Calculated properties

| crystal | space group | case | theory | remark | result | experiment |
|---|---|---|---|---|---|---|
| KGd(CO3)2 | C2/c | gap: HSE06, wavelength: 589, thickness: 500 | r2SCAN+rVV10 with independent particles and HSE06's gap, where absorption reaches 1 per μm | - | photon energy at which the absorption coefficient reaches 1 μm⁻¹ 6.29 eV | - |
| inverse spinel nickel aluminate | Imma, #74 | - | HSE06 | - | calculated VBM–CBM gap 5.1 eV | NiAl2O4 (spinel, Fd-3m): optical gap 3.34 eV (ceramic, 298 K, direct-transition plot, UV-Vis absorption) |
| PdV2O6 | P-1 | - | r2SCAN | - | B_0 69 GPa | - |
| Mg₁₅Hf₄₈ZnN₁₆ | Fmm2, #42 | - | r2SCAN | - | ρ 10.84 g/cm3; ΔE vs. competing phases 97 meV/atom; cohesive energy of the solid 5.87 eV per atom; N(E_F) 0.54 per eV per atom | - |
| Al₂SeS₂ | I4₁md, #109 | - | derived from HSE06, and from the study of self-trapping (r2SCAN, with the carrier's self-interaction removed), with any spin-orbit correction | - | calculated energy gap, corrected for any spin-orbit coupling, minus the depth of the self-trapped hole (STH) state measured from the VBM 3.13 eV | - |
| Ba₂SbI | R3̄m, #166 | - | r2SCAN+rVV10 | - | ρ 4.81 g/cm3; ΔE vs. competing phases -26 meV/atom; cohesive energy of the solid 3.85 eV per atom | - |
| BaPd₃Zn₂ | P6/mmm, #191 | neutral Zn vacancy (V_Zn) | r2SCAN | - | net magnetic moment of the vacancy supercell relative to the pristine supercell 0.00 Bohr magnetons | - |
| Pb₃GeTe₄ | P4/mmm, #123 | (001) face | r2SCAN+rVV10 | - | surface energy γ 0.3 J/m² | - |
| thortveitite (Sc2Si2O7) | C2/m | - | HSE06 | - | calculated smallest direct gap 6.58 eV | - |
| TiBe | Pm3̄m, #221 | - | r2SCAN+rVV10 | - | ρ 3.78 g/cm3; ΔE vs. competing phases 26 meV/atom; cohesive energy of the solid 4.56 eV per atom; N(E_F) 0.24 per eV per atom | - |
| Sr₇Zr₈Sb(BO₃)₁₆ | P1̄, #2 | - | PBEsol | the magnetic order is undecided | magnetic moment per atom 0.0 μB/atom | - |
| Mg2Al7 | C2/m | elements: metals | r2SCAN | - | minimum site-exchange energy of two unlike atoms 0.04 eV | - |
| Nb₃Te₄ | P6₃/m, #176 | (101̄0) face, slab: large | the study of adsorption in HSE06 (starting from r2SCAN+rVV10's structures) | - | ΔE_ads(CO) at the HSE06 level -2.36 eV | - |
| Ho₈Cr₇O₂₈(NO₄) | I222, #23 | - | HSEsol | - | cell volume per atom 12 Å3/atom | - |
| Hf₃Nb₂Ga₃ | P6₃/mcm, #193 | - | r2SCAN | −3.05 eV and −3.23 eV on other faces | adsorption energy E_ads of F at the r2SCAN level -3.02 eV | - |
| CdPtF₆ | R3̄, #148 | - | HSE06 | - | calculated smallest direct gap 4.46 eV; calculated E_g^SOC 4.29 eV | - |
| double perovskite Sr₂ErMoO₆ | - | - | r2SCAN+rVV10 | 4f moments left out; the magnetic order is undecided | magnetic moment per atom 0.1 μB/atom | - |
| Y₃GaN | Pm3̄m, #221 | - | r2SCAN+rVV10 | - | ρ 5.52 g/cm3; ΔE vs. competing phases -16 meV/atom; cohesive energy of the solid 5.33 eV per atom; N(E_F) 0.37 per eV per atom | - |
| MgBe₂Se₃ | Cc, #9 | - | a hybrid's calculation of manganese's light (HSE06 ΔSCF on r2SCAN+U's structure, scaled to measurement) | - | emission energy E_em of Mn²⁺ 2.081 eV | - |
| AgAlSnS₄ | P4₃22, #95 | - | HSE06 | - | calculated VBM–CBM gap 1.8 eV | - |
| thorium digermanide | Cmcm, #63 | (130) face | r2SCAN | - | work function 3.9 eV | - |
| ZrSnO₄ | Cmmm, #65 | - | r2SCAN | - | heat of formation -2.8 eV per atom | - |
| silver thioarsenate | Pmn2₁, #31 | - | r2SCAN | - | B_0 47 GPa | - |
| corundum (alumina) | - | - | rev-vdW-DF2 | - | magnetic moment per atom 0.0 μB/atom | - |
| Pd9Si2 | Pnma | (100) surface | r2SCAN | - | work function 5.0 eV | - |
| Mn₂FeAl₃ | P4/mmm, #123 | - | r2SCAN | - | ρ 5.15 g/cm3; ΔE vs. competing phases 17 meV/atom; cohesive energy of the solid 3.93 eV per atom; N(E_F) 0.48 per eV per atom | - |
| Mo₂RhB₂ | Pnnm, #58 | (120) face | r2SCAN | - | surface energy γ 3.0 J/m² | - |
| Cu₂HgSnTe₄ | I4̄2m, #121 | (213) face | r2SCAN+rVV10 | - | surface energy γ 0.5 J/m² | - |
| Zr₅Al₃N | P6₃/mcm, #193 | (112̄2) face | PBEsol | - | work function 3.7 eV | - |
| NiNb₄S₈ | P6₃/mmc, #194 | - | r2SCAN | - | max. atomic moment 1.23 Bohr magnetons; J_s 0.09 T; spin polarization ratio at the Fermi energy (absolute value) 7 %; energy of the lowest non-ferromagnetic order relative to the ferromagnetic state 29 meV per magnetic atom | - |
| Ti₃CP | Cmcm, #63 | (130) face | r2SCAN | - | work function 4.0 eV | - |
| Sr₂LaGaO₅ | Fmmm, #69 | - | r2SCAN | - | ρ 5.84 g/cm3; ΔE vs. competing phases 4 meV/atom; cohesive energy of the solid 5.71 eV per atom | - |